How well do first-principles methods describe NaH2PO4·2H2O (P212121)?

Formation energy
- measured: -2128.4 kJ/mol for NaH2PO4(H2O)2, or -1.5757 eV/atom (formation enthalpy, 298 K)
- measured: -2128 kJ/mol for NaH2PO4(H2O)2, or -1.575 eV/atom (formation enthalpy, 298 K)
- calculated, r²SCAN: -1.547 eV/atom

Volume
- measured: 9.77 Å³/atom (diffraction)
- calculated, GGA-PBEsol: 9.507 Å³/atom
- calculated, r²SCAN: 9.45 Å³/atom
- calculated, SevenNet-0 (machine-learned potential): 9.937 Å³/atom

Density
- measured: 1.91 g/cm³ (given as specific gravity)
- measured: 1.915 g/cm³ (orthorhombic)
- calculated, r²SCAN: 1.96 g/cm³